formula & symmetry & case & theory & result & measured \\
\hline
SnIrZr & P$\bar{6}$2c, #190 & Ga atom occupying a Sn lattice site (GaSn), 1 in 12 & DFT (r2SCAN) & lattice constant a 7.336 Å; lattice constant c 7.345 Å; mean distance from the doped site to its 4 nearest neighbours 2.631 Å; change in volume per atom -0.874 % & - \\
NbNa$_{2}$F$_{6}$ & P4$_{2}$/mnm, #136 & Sn atom occupying a Nb lattice site (SnNb), 1 in 4 & DFT (r2SCAN) & lattice constant a 5.016 Å; lattice constant c 10.19 Å; mean distance from the doped site to its 6 nearest neighbours 1.976 Å; change in volume per atom 0.024 % & - \\
Mg2SiO4 & P-3m1 & Pt substituting for Mg (site 2 of 2), 25% Pt & hybrid DFT (HSE06) & lattice constant a 6.020 Å; lattice constant c 4.898 Å; mean distance from the doped site to its 6 nearest neighbours 2.258 Å; change in volume per atom 5.856 % & - \\
AlZnRhIr & F$\bar{4}$3m, #216 & - & DFT (r2SCAN) & lattice constant a 5.974 Å; density 12.07 g/cm³; mean distance to the nearest neighbour 2.587 Å; shortest distance between two atoms 2.587 Å & - \\
scandium tantalate & P2/m, #10 & - & r2SCAN+D3(BJ) & lattice constant a 4.570 Å; lattice constant b 3.133 Å; lattice constant c 5.492 Å; density 6.122 g/cm³; mean distance to the nearest neighbour 2.004 Å; β of the conventional cell 90.51 ° & - \\
Magnéli phase Ti$_{8}$O$_{15}$ & - & - & DFT (r2SCAN) & lattice constant a 5.532 Å; lattice constant b 7.121 Å; lattice constant c 13.38 Å & a = 5.526 Å (X-ray diffraction, on the paper's own axes) \\
SrZrO3 & Pnma & Sc substituting for Sr, 1 in 8 & DFT (r2SCAN) & lattice constant a 5.831 Å; lattice constant b 8.150 Å; lattice constant c 5.735 Å; mean distance from the doped site to its 8 nearest neighbours 2.476 Å; change in volume per atom -1.867 % & - \\
BiSn$_{2}$LiSe$_{4}$ & P2/m, #10 & Hf atom occupying a Bi lattice site (HfBi), 1 in 4 & DFT (r2SCAN) & lattice constant a 7.192 Å; lattice constant b 4.217 Å; lattice constant c 7.261 Å; mean distance from the doped site to its 6 nearest neighbours 2.712 Å; change in volume per atom 0.452 % & - \\
Ga$_{4}$In$_{3}$AsSb$_{6}$ & P1, #1 & - & DFT (r2SCAN) & lattice constant a 4.418 Å; lattice constant b 7.642 Å; lattice constant c 13.28 Å & - \\
Ta2Ir2AlSb & I-42d & - & DFT (r2SCAN) & lattice constant a 6.104 Å; lattice constant c 12.21 Å; density 13.06 g/cm³; mean distance to the nearest neighbour 2.603 Å; shortest distance between two atoms 2.583 Å & - \\
AlSeCl & P3m1 & - & HSE06+D3 & lattice constant a 3.782 Å; lattice constant c 6.457 Å; density 2.935 g/cm³; mean distance to the nearest neighbour 2.197 Å; mean distance from Se to its 3 nearest neighbours 2.430 Å & AlSeCl (monoclinic, P21/m): density 2.43 g/cm³ \\
ordered CdS$_{0.5}$Se$_{0.5}$ & Pmm2, #25 & - & DFT (r2SCAN) & lattice constant a 4.248 Å; lattice constant b 8.498 Å; lattice constant c 11.99 Å & - \\
Cd$_{3}$Mg$_{3}$S$_{4}$Te$_{2}$ & Cm, #8 & Li atom occupying a Mg lattice site (LiMg) (site 1 of 3), 1 in 9 & DFT (r2SCAN) & lattice constant a 15.80 Å; lattice constant b 4.144 Å; lattice constant c 10.22 Å; mean distance from the doped site to its 4 nearest neighbours 2.573 Å; change in volume per atom -0.993 % & - \\
cobalt distannide & - & film, in (100) orientation,, about 13 Å thick & DFT (PBEsol) & lattice constant a 5.399 Å; lattice constant b 6.278 Å; mean distance to the nearest neighbour 2.585 Å; height between the outermost atoms 11.60 Å & - \\
SrPtGa3 & I4mm & Au substituting for Pt, 1 in 5 & DFT (r2SCAN) & lattice constant a 4.382 Å; lattice constant c 10.71 Å; mean distance from the doped site to its 5 nearest neighbours 2.617 Å; change in volume per atom 0.648 % & - \\
C54 titanium disilicide & Fddd, #70 & - & DFT (r2SCAN) & lattice constant a 4.777 Å; lattice constant b 8.222 Å; lattice constant c 8.528 Å & a = 4.8, b = 8.268, c = 8.552 Å (diffraction, on the paper's own axes) \\